Computed values

* wurtzite InP (P63mc): LDA calculated band gap 0.66 eV [measured: InP (P63mc): band gap 1.42 eV (nanostructure, 300 K, photoluminescence)]